DFT results

formula & space group & experiment & functional & volume [Å³ per atom] \\
\hline
diamond-cubic Ge & Fd-3m & volume 22.63 Å³/atom (diffraction) & DFT (PBE) & 24.2 \\